We ran DFT (PBEsol) on GeSi3 [P-4m2, No. 115] (ε_biax = -4.5% in the (001) plane) and found that its lowest q = 0 optical phonon frequency ν_opt (minus sign if imaginary) is 104.4 1/cm.
When AgLaO2 [R-3m, No. 166] (uniaxial strain ∥ [0001]: -1%) is calculated with DFT (PBEsol), the average strain perpendicular to the loading direction is 0.339 %.
We ran DFT-LDA on B2Ga4N3P3 [P3m1, No. 156] and found that its DOS near E_F (about ±0.4 eV) is 0.148 states/eV per atom.
We ran DFT (PBEsol) on AlInN8Sc6 [P-42m, No. 111] and found that its V/N is 14 Å³/atom.
We ran SevenNet-l3i5 (machine-learned potential) on CuAu-ordered AgInSe2 [P-4m2, No. 115] and found that its Hill shear modulus is 13.18 GPa, its VRH-averaged elastic modulus E is 35.97 GPa, its elastic stiffness coefficient c11 is 69.40 GPa, its elastic stiffness coefficient c12 is 26.80 GPa, its elastic stiffness coefficient c13 is 37.93 GPa and its elastic stiffness coefficient c33 is 55.20 GPa.
When CrO3 [Ama2] (+1% uniaxial strain along [100]) is calculated with r2SCAN+D3(BJ), the strain energy is 0.345 meV per atom and the stress along the uniaxial loading direction (positive for tension) is 0.975 GPa.
When Ga3InSb4 [P3m1, No. 156] (ε_biax = +3% in the (0001) plane) is calculated with PET-OMat-S (machine-learned potential), the V/N is 33 Å³/atom.
When AgLuV [Fmm2, No. 42] is calculated with DFT (PBEsol), the E_f is 0.2 eV atom⁻¹.
When CGe2Sn9 [P3m1, No. 156] is calculated with DFT (PBEsol), the V/N is 30 Å³/atom.
We ran DFT (PBE) on Cu3LiSi2 [P-3m1, No. 164] and found that its V/N is 15 Å³/atom.
When a 2D sheet of HfSSe is calculated with r2SCAN meta-GGA (remark: doubtful), the ionization energy is 6.1 eV.
When EuSr [Cmmm, No. 65] is calculated with DFT (PBEsol), the cell parameter a is 4.434 Å, the b-axis lattice constant is 6.359 Å, the lattice parameter c is 6.377 Å, the mass density is 4.425 g/cm³, the mean nearest-neighbour (NN) spacing is 3.876 Å and the minimum first-shell distance around Sr is 3.876 Å.
When rock salt NZr [Fm-3m, No. 225] (uniaxial strain ∥ [110]: -2.4%) is calculated with r2SCAN meta-GGA, the lowest q = 0 optical phonon frequency ν_opt (minus sign if imaginary) is 479.7 1/cm.
When AsBiF12Li2 [P-1, No. 2] is calculated with DFT (PBE), the theoretical smallest valence-to-conduction band gap at the same k-point is 2.780 eV.
When O3SrTi [P4mm, No. 99] is calculated with DFT (PBE) (remark: without LO-TO splitting), the top zone-centre optical mode is 549 1/cm. Experimentally, O3SrTi (cubic perovskite, Pm-3m) has a highest zone-centre phonon of 546 cm⁻¹ (earlier experimental reports).
When LaPb2TaO6 [C2/m] is calculated with mBJ, the hole eff. mass (directional harmonic avg.) is 1.024 m₀.